Task: estimate the r2SCAN+rVV10 result for monoclinic BeBrF (space group P21/c).
Answer: volume 18.9 Å³ per atom

Q: What does r2SCAN+rVV10 give for trigonal CsAu3Se2 (space group P-3m1)?
A: The volume is 29.3 Å³ per atom.
As measured, CsAu3Se2 (P-3m1) has a volume of 29.64 Å³/atom (diffraction).

Q: What does DFT (r2SCAN) give for orthorhombic TaNiPt4 (space group Cmmm)?
A: The volume is 14.8 Å³ per atom.

Q: What does DFT (r2SCAN) give for hexagonal Hf4AlSnC2 (space group P-6m2)?
A: The volume is 16.9 Å³ per atom.

Q: What does DFT (r2SCAN) give for tetragonal Rh2FeGa (space group P4/mmm)?
A: The volume is 13.3 Å³ per atom.

Q: What does DFT (r2SCAN) give for monoclinic La3Ag2Au4 (space group C2/m)?
A: The volume is 24.4 Å³ per atom.

Task: estimate the r2SCAN+rVV10 result for MgCdSeS (space group P3m1).
Answer: volume 25.5 Å³ per atom

Q: What does DFT (r2SCAN) give for Cu4Zn3 (space group R-3)?
A: The volume is 12.3 Å³ per atom.

Q: What does DFT (r2SCAN) give for orthorhombic Ca2Au2Hg3 (space group Cmmm)?
A: The volume is 24.3 Å³ per atom.

Q: What does DFT (r2SCAN) give for CaYPtCu (space group Amm2)?
A: The volume is 22.4 Å³ per atom.

Task: estimate the DFT (r2SCAN) result for LaMn4S8 (space group R-3m).
Answer: volume 22.4 Å³ per atom

Task: estimate the DFT (r2SCAN) result for rhombohedral RhPd2Au (space group R-3m).
Answer: volume 15.4 Å³ per atom

Task: estimate the DFT (r2SCAN) result for GdPdTl (space group P-62m).
Answer: volume 22.6 Å³ per atom
In experiments on it, the volume is 22.09 Å³/atom (diffraction).

Task: estimate the DFT (r2SCAN) result for tetragonal Ca2Ni3As4 (space group P4mm).
Answer: volume 17.6 Å³ per atom

Q: What does r2SCAN+rVV10 give for orthorhombic KSrP (space group Pnma)?
A: The volume is 31.4 Å³ per atom.

Task: estimate the r2SCAN+rVV10 result for monoclinic Ag2HgBr3Cl (space group Cm).
Answer: volume 26.1 Å³ per atom